Computed values

When unstrained MgTe (F-43m) is measured, the band gap is 3.5 eV (quoted in the Experimental column of Table 1). Calculations on cubic magnesium telluride in F-43m, no. 216 (+2.4% [001] uniaxial strain) with DSH yield a calculated Eg^dir of 3.651 eV.
With DFT (r2SCAN), we obtain for tetragonal CsRbH2Br4 in I422, no. 97 a calculated Eg^dir of 5.170 eV.
Calculations on monoclinic Rb2AgTlI4 in P2/m, no. 10 (lattice parameters set to Rb2KTlI4 values) with hybrid DFT (HSE06) yield a calculated Eg^dir of 3.850 eV.
With SG4, we obtain for tetragonal Al2GeS in I-42d, no. 122 (-1.5% biaxial strain parallel to (110), zero out-of-plane strain) a calculated Eg^dir of 1.232 eV.
Calculations on Sc2GaAlN4 in P3m1 with hybrid DFT (HSE06) yield a calculated Eg^dir of 3.966 eV.
Calculations on monoclinic InHBr in C2/m, no. 12 with hybrid DFT (HSE06) yield a calculated Eg^dir of 2.649 eV.
Experiment gives unstrained SnS2 (CdI2 type, P-3m1) a smallest direct gap of 2.88 eV (single crystal, forbidden direct transitions, optical absorption). With DFT (r2SCAN), we obtain for orthorhombic tin(IV) sulfide in Pnnm, no. 58 (lattice parameters set to PbS2 values) a calculated Eg^dir of 0.708 eV.
With PBE0, we obtain for orthorhombic MgZn4Se4Te in Imm2, no. 44 a calculated Eg^dir of 2.799 eV.
With B1WC, we obtain for cubic Ca2AuP in Fm-3m, no. 225 a calculated Eg^dir of 0.834 eV.
With WC, we obtain for triclinic Au2InAlS2Se2 in P1, no. 1 a calculated Eg^dir of 1.733 eV.
With DFT-PBEsol, we obtain for GaGe3C3N in Pm (on the lattice of GaSi3C3N) a calculated Eg^dir of 2.857 eV.
Calculations on monoclinic GaAlInB2N5 in Cm, no. 8 (-2.4% biaxial strain parallel to (001), zero out-of-plane strain) with DFT-PBEsol yield a calculated Eg^dir of 2.053 eV.
When unstrained BAs (F-43m) is measured, the smallest direct gap is 4.12 eV (298 K, ellipsometry). Calculations on cubic boron monoarsenide (under +3.38% shear between [110] and [001]) with r²SCAN0 yield a calculated Eg^dir of 4.372 eV.
Calculations on tetragonal HfTiSi2O8 in I-4m2, no. 119 with mBJ yield a calculated Eg^dir of 3.549 eV.
Calculations on tetragonal Ga3P2As in I-4m2, no. 119 with DFT-PBEsol yield a calculated Eg^dir of 1.266 eV.
With GW (G0W0@PBEsol), we obtain for tetragonal In3GaAl2As6 in P-4m2, no. 115 a calculated Eg^dir of 1.028 eV.
Calculations on In4AlN5 in Imm2 (+2.4% uniaxial strain along [010]) with DFT (LDA) (remark: doubtful: the gap is so narrow that the bands may be crossed or inverted) yield a calculated Eg^dir of 0.050 eV.
Calculations on C40 tungsten silicide (ε = +1% along [1-100], all other strain components zero) with hybrid DFT (HSE06) yield a calculated Eg^dir of 1.147 eV.
With HSE06+D3(BJ), we obtain for rhombohedral Te2Se in R3m, no. 160 (biaxially strained by -1.2% in the (0001) plane) a calculated Eg^dir of 1.018 eV.
Calculations on Ga5AlN6 in Cmmm (+2% biaxial strain in the (001) plane, other dimensions held) with HISS yield a calculated Eg^dir of 2.848 eV.
Calculations on RbKCl2 in R-3m with DFT-PBEsol yield a calculated Eg^dir of 4.967 eV.
When unstrained Y2O3 (cubic, Ia-3) is measured, the band gap is 5.6 eV. With hybrid DFT (HSE06), we obtain for A-type yttrium(III) oxide (under +3.6% shear between [0001] and [11-20]) a calculated Eg^dir of 5.984 eV.
With HISS, we obtain for monoclinic ScInAl2N4 in C2/m, no. 12 a calculated Eg^dir of 3.923 eV, a Hill-averaged shear modulus GH of 163.7 GPa, an E_VRH of 403.3 GPa, a Poisson's ratio from the Hill-averaged bulk and shear moduli of 0.232, a longitudinal sound velocity vl (polycrystalline) of 9.106 km s⁻¹ and an isotropic aggregate VS of 5.378 km s⁻¹.
Calculations on CaB2GeO6 in R-3 with r²SCAN+rVV10 yield a calculated Eg^dir of 5.768 eV.